Crystal  Symmetry  System  Functional  Remark  Result  observed
SrCaRh2O6  C2/m  -  SevenNet-0 (machine-learned potential)  -  Voigt–Reuss–Hill shear modulus 57.41 GPa; VRH Young's modulus 151.5 GPa; Poisson's ratio from the Hill-averaged bulk and shear moduli 0.320; longitudinal sound speed in the polycrystalline material 6.037 km s⁻¹; polycrystalline shear wave velocity 3.108 km s⁻¹; θD^el 452.6 K  -
PuRhGa  P6̄2m, no. 189  -  HISS  not the ground state  magnetic moment per atom 1.76 Bohr magnetons per atom  -
SrPtCu₄  P6̄m2, no. 187  -  DFT (PBEsol)  -  lattice constant a 5.196 angstrom; lattice parameter c 4.089 angstrom; density ρ 9.326 g/cm3; mean nearest-neighbour distance 2.601 angstrom  -
Mn₂NiAl₃  P4/mmm, no. 123  -  DFT (r2SCAN)  -  ΔEf -0.45 eV per atom  -
Ti₈Pt  I4/mmm, no. 139  -  SevenNet-0 (machine-learned potential)  doubtful: it relaxed to a cell whose proportions differ from the given one's by over 8%  C44 24.48 GPa; Poisson's ratio from the Hill-averaged bulk and shear moduli 0.437; longitudinal sound speed in the polycrystalline material 4.762 km s⁻¹; polycrystalline shear wave velocity 1.593 km s⁻¹; θD^el 211.4 K  -
V3PdN  Pm-3m  -  hybrid DFT (HSE06)  -  electronic density of states near the Fermi level (within about 0.2 eV) 0.586 states/eV per atom; Voigt–Reuss–Hill shear modulus 51.50 GPa; VRH Young's modulus 144.9 GPa; C11 297.7 GPa; C12 241.3 GPa; C44 76.97 GPa  -
Ti2Ru2CoCuAl2  P-4m2  P-4m2 order with 33% unlike pairs  r2SCAN+rVV10  -  electronic density of states near the Fermi level (within about 0.4 eV) 0.360 states/eV per atom  -
Cd₃STe₂  P1, no. 1  -  DFT (LDA)  doubtful: it includes the strain energy of another functional's geometry  ΔEf -0.34 eV per atom  -
beta-tin monosulfide  -  -1.6% uniaxial strain along [010]  r2SCAN+rVV10  -  average volume per atom 23.6 Å³ per atom  unstrained SnS (Pnma): volume = 24.31 Å³/atom (diffraction)
PbGe₉  I4̄m2, no. 119  -  GFN1-xTB (tight binding)  -  electronic density of states near the Fermi level (within about 0.2 eV) 0.082 states/eV per atom  -
KTlCl₂  R3̄m, no. 166  -  hybrid DFT (HSE06)  -  average volume per atom 33.3 Å³ per atom  -
Pd6S  R-3m  -  DFT (r2SCAN)  -  density ρ 10.62 g/cm3; mean nearest-neighbour distance 2.569 angstrom; lattice constant a 4.407 angstrom; lattice parameter c 18.71 angstrom; mean bond length between the S site and its 8 nearest neighbours 2.636 angstrom  -
MgV₅O₁₂  C2, no. 5  -  HSE12s  -  average volume per atom 13.5 Å³ per atom  -
Sc₄SeTe₂  R3̄m, no. 166  -  DFT (r2SCAN)  -  electronic density of states near the Fermi level (within about 0.2 eV) 0.965 states/eV per atom  -
AgPtB  P-3m1  -  DFT (LDA)  doubtful: the cells may differ in a second way, such as a distortion that only some of them made, so their differences needn't come from the stated change  electronic density of states near the Fermi level (within about 0.4 eV) 0.387 states/eV per atom  -
BaSrPt₂O₆  P3m1, no. 156  -  rev-vdW-DF2  -  electron effective mass m* 2.61 m0  -
HfPdAgAl  P4̄2m, no. 111  -  hybrid DFT (HSE06)  -  electronic density of states near the Fermi level (within about 0.4 eV) 0.312 states/eV per atom  -
In₂AgSb  Amm2, no. 38  -  DFT (r2SCAN)  -  ΔEf 0.03 eV per atom  -
CdGeO3  R-3c  -  HSE06+D3(BJ)  -  computed Eg (direct) 2.813 eV  -
MgZrAu  P4/nmm  -  hybrid DFT (HSE06)  -  minimum optical phonon frequency ω_min at the Γ point (imaginary modes negative) 59.80 cm⁻¹  -
Ti₆MgS₂  P6̄2m, no. 189  -  DFT (PBEsol)  -  average volume per atom 15.1 Å³ per atom  -
Nb₃Co₄Ge₂Si₂  Immm, no. 71  -  DFT (r2SCAN)  -  electronic density of states near the Fermi level (within about 0.4 eV) 0.560 states/eV per atom; Voigt–Reuss–Hill shear modulus 119.8 GPa; VRH Young's modulus 303.6 GPa; Poisson's ratio from the Hill-averaged bulk and shear moduli 0.268; longitudinal sound speed in the polycrystalline material 6.815 km s⁻¹; polycrystalline shear wave velocity 3.838 km s⁻¹  -
1T-molybdenum disulfide  -  at 1 GPa  HSE06+D3(BJ)  -  computed VBM–CBM gap 0.00 eV  -
AgNCO  Cmcm, no. 63  at 8 GPa  rev-vdW-DF2  -  average volume per atom 12.1 Å³ per atom  -
MnFe11Pt2Pd2  Amm2  -2.4% biaxial strain in the (100) plane  DFT (PBEsol)  -  computed VBM–CBM gap 0.00 eV  -
RbKCdO₂  I4mm, no. 107  +3% biaxial strain in the (001) plane, other dimensions held  DFT (r2SCAN)  -  electron effective mass m* 0.68 m0  -
ZnAl₂HfN₄  Pm, no. 6  -  MACE-MPA-0+D3(BJ) (machine-learned potential)  without LO-TO splitting  highest-frequency Γ mode without LO–TO splitting 748 cm⁻¹  -
Sc4ZrCd5  P4/mmm  -  MACE-MPA-0 (machine-learned potential)  -  C44 60.52 GPa; Poisson's ratio from the Hill-averaged bulk and shear moduli 0.305; longitudinal sound speed in the polycrystalline material 4.288 km s⁻¹; polycrystalline shear wave velocity 2.273 km s⁻¹; θD^el 269.0 K  -
C₂₀Cl₁₄N₄  P1̄, no. 2  at 3 GPa  HSE06+D3(BJ)  -  computed VBM–CBM gap 1.96 eV  -
Pd4Cu3Sn2  C2/m  +1% biaxial strain in the (100) plane  hybrid DFT (HSE06)  -  computed VBM–CBM gap 0.00 eV  -
Fe₂Pd  P3̄m1, no. 164  on the lattice of Fe2Ni  HSE12  -  computed VBM–CBM gap 0.00 eV  -
Sc₅PSe₄  I4/m, no. 87  -1.6% uniaxial strain along [100]  DFT (r2SCAN)  -  lattice parameter c 5.436 angstrom; density ρ 4.736 g/cm3; mean nearest-neighbour distance 2.618 angstrom; shortest Sc–neighbor distance in the first coordination shell 2.516 angstrom; distance from Sc to its farthest first-shell neighbor 2.899 angstrom; strain averaged over the two transverse directions 0.344 %  -